Computed values

In$_2$ZnGeN$_4$ in I$\bar{4}$2m, temperature: 300, grain: 20 by Boltzmann equation in PET-MAD, on a structure that the potential relaxed and DFT didn't → average lattice thermal conductivity at room temperature from the Boltzmann transport equation with a machine-learned potential 43.09 W/m·K, lattice thermal conductivity along the most conductive direction at room temperature from the Boltzmann transport equation with a machine-learned potential 43.97 W/m·K, smallest eigenvalue of κ$_{lat}$ (ML potential, phonon BTE, T = 300 K) 42.65 W/m·K, max/min LTC anisotropy at room temperature (MLIP-BTE) 1.03, orientation-averaged phonon thermal conductivity at room temperature excluding phonon-isotope scattering (BTE with MLIP force constants) 44.56 W/m·K, mode-averaged relative phonon linewidth ⟨Γ/ω⟩ (MLFF + BTE, 300 K) 0.78 %
GaAlSb2 in I-42d by r²SCAN+rVV10 → density 4.90 g/cm³, formation energy with respect to competing phases 3 meV atom⁻¹, cohesive energy of the solid 3.31 eV per atom
Fe$_5$O$_6$ in P2$_1$/c, element: Fe by PBEsol+U+V (U and V by linear response) → largest magnetic moment on any atom calculated with PBEsol+U+V 3.86 μ_B
AlBPN in R3m, temperature: 300, grain: 20 by DFT-r2SCAN → lattice thermal conductivity along the c axis at room temperature (BTE, r2SCAN) 155.43 W/m·K
Pt2Ga2Ge in P-3m1 by DFT-r2SCAN → formation enthalpy -0.5 eV per atom
K3MoO4 in Pnma by r²SCAN+U → volume per atom 18 Å3/atom
LuScTe2 in P-3m1, (20-21) surface by r²SCAN+rVV10 → workfunction 3.2 eV
RuMoB$_4$ in Pmma by DFT-r2SCAN → magnetization M 0.0 Bohr magnetons per atom
TiLaN$_2$ in Pmmn by DFT-r2SCAN → magnetization M 0.0 Bohr magnetons per atom
SrThAsP in F-43m, temperature: 300, grain: 50 by r²SCAN+rVV10 → largest principal value of the r2SCAN BTE lattice thermal conductivity tensor at room temperature 6.36 W/m·K, average lattice thermal conductivity κ$_L$ at room temperature without isotope scattering (Boltzmann transport equation, r2SCAN) 6.37 W/m·K, four-phonon (4ph) share of scattering among the phonons responsible for heat transport at room temperature from the Peierls–Boltzmann equation in r2SCAN 3.3 %, r2SCAN BTE mean free path Λ$_{50}$ at 50% thermal conductivity accumulation at room temperature 121.9 nm, phononic thermal conductivity κ$_{ph}$ parallel to the crystallographic a axis at room temperature from the BTE at the r2SCAN level 6.36 W/m·K, phonon thermal conductivity along b at room temperature from r²SCAN Boltzmann transport calculations 6.36 W/m·K
PbGeSe$_2$ in R3m, (10$\bar{1}$7) slab by r²SCAN+rVV10 → surface energy per unit area 0.4 J/m2
BaMg2Sb2 in P-3m1 by DFT-r2SCAN → volume per atom 33 Å3/atom; vs measured: volume 31.92 Å³/atom (diffraction)
bismuth iron chromium oxide in Pc by r²SCAN+U → magnetization M 0.2 Bohr magnetons per atom
InSCl in Pbca by DFT-HSE06 → volume per atom 31 Å3/atom
HfCu$_3$Te$_3$I in R3m by DFT-HSE06 → calculated E$_{gap}$ 1.9 eV
CsGe$_2$Br$_5$ in P1, (1$\bar{1}$0) slab by r²SCAN+rVV10 → surface energy per unit area 0.2 J/m2
In$_5$NaTe$_6$ in P$\bar{3}$m1, spin-orbit: if heavy by the Boltzmann equation for a metal (on r²SCAN's electron-phonon coupling, with PBEsol's spin-orbit correction) → resistivity due to phonon scattering at room temperature, calculated with the r2SCAN functional and any correction for spin-orbit interaction 48.79 micro-ohm cm, smallest principal value of the phonon-limited resistivity tensor at room temperature 34.17 micro-ohm cm, ratio of the resistivity along the least conductive direction to that along the most conductive 9.87, electron λ$_{mfp}$ (300 K, r2SCAN, any SOC correction applied) 5.1 nm, Drude momentum relaxation time of electrons at room temperature in r2SCAN, with any spin-orbit coupling correction included 5.9 fs, r2SCAN square-wire resistivity ρ (w = 8 nm, T = 300 K, any SOC correction included) 47.6 micro-ohm cm
Cd$_3$Mg$_4$Dy in R$\bar{3}$m by DFT-r2SCAN (remark: 4f moments left out) → magnetization M 0.0 Bohr magnetons per atom
rhombohedral BiI3 in R-3, temperature: 300 by r²SCAN+rVV10 → lattice thermal conductivity along the c axis at room temperature (BTE, r2SCAN) 0.33 W/m·K
AlCu$_2$Sr in P6$_3$/mmc by DFT-r2SCAN → magnetization M 0.0 Bohr magnetons per atom
Mo$_2$NbHg$_2$KTe$_2$Se$_4$ in Amm2 by r²SCAN+rVV10 → density 7.41 g/cm³, formation energy with respect to competing phases 27 meV atom⁻¹, cohesive energy of the solid 3.74 eV per atom
Sc$_6$O$_5$N in C2/m, (11$\bar{1}$) slab by DFT-r2SCAN → surface energy per unit area 1.4 J/m2
Ru$_4$ZrSc$_3$ in Im$\bar{3}$m, gap: HSE06, wavelength: 365, period: 100, width: 30, height: 150 by Meep, on r²SCAN → ER of the wire-grid polarizer (WGP) at 365 nm 50.4 dB, WGP transmittance at 365 nm 60 %
HfPtS$_4$ in R$\bar{3}$m by r²SCAN+rVV10 → magnetization M 0.0 Bohr magnetons per atom